## AlBN2 (No. 6), +2% strain applied along the [100] axis
rVV10 results
remark: without LO-TO splitting
highest zone-center phonon frequency: 1391 cm-1

## CoPt3 (No. 221)
GAM results
volume: 14.9 Å³/atom
experiment: volume = 14.06 Å³/atom (diffraction)